First-principles data

chalcopyrite copper aluminum diselenide by B3LYP => calculated minimum direct band gap 2.441 eV [experiment: band gap = 2.7 eV (chalcopyrite, direct)]
bismuth nickelate (BiNiO3) in P4mm, tetragonal by PBEsol => D(E) averaged from about 0.2 eV below to about 0.2 eV above EF 0.316 states/eV per atom
AlGaPAs in Pmm2, orthorhombic, (001)-plane biaxial strain: +0.5% by MACE-MPA-0 (machine-learned potential) => strain energy per atom 0.374 meV/atom, mean in-plane stress σ∥ (positive = tensile) 0.539 GPa
GaSc2N3 in P-3m1, trigonal by PBEsol (remark: without LO-TO splitting) => maximum zone-center phonon frequency (no LO-TO splitting) 650 cm^-1
ScGa2AlN4 in P-42m, +1% biaxial strain in the (001) plane, other dimensions held by PBEsol => directional harmonic mean hole mass ⟨1/mh*⟩⁻¹ 1.681 m_0, strain energy per atom 2.652 meV/atom, mean in-plane stress σ∥ (positive = tensile) 3.719 GPa
NaCd in Pmmn, +2.4% uniaxial strain along [100] by WC => D(E) averaged from about 0.2 eV below to about 0.2 eV above EF 0.401 states/eV per atom, strain energy per atom 1.829 meV/atom, stress along the uniaxial loading direction (positive for tension) 0.867 GPa
arsenic triselenide (As2Se3) in C2/m, monoclinic by PBE+D3(BJ) => atomic volume 22.9 Å³ per atom [experiment: volume = 23.13 Å³/atom (diffraction)]
rhombohedral Sb in R-3m, +0.5% uniaxial strain along [11-20] by PBEsol => atomic volume 29.6 Å³ per atom [experiment: unstrained Sb (R-3m): volume = 29.99 Å³/atom (78 K, diffraction)]
B6Sb5N in P31m, trigonal by MACE-MPA-0+D3(BJ) (machine-learned potential) => single-crystal elastic constant C44 40.22 GPa, Hill-averaged Poisson ratio 0.321, polycrystalline longitudinal elastic wave velocity vl 5.409 km/s, polycrystalline transverse sound velocity 2.780 km/s, Debye temperature derived from elastic moduli 370.0 K
GePb3 in P-4m2, tetragonal, under an applied pressure of 1 GPa by PBE+D3(BJ) (remark: doubtful) => mean magnitude of the group velocity on the Fermi surface 5.703 10⁵ m/s
gamma-molybdenum monocarbide by MACE-MPA-0 (machine-learned potential) => atomic volume 10.3 Å³ per atom
InHgPt in P3m1, trigonal, (0001)-plane biaxial strain: -2.4% by PBEsol (remark: doubtful) => strain energy per atom 9.880 meV/atom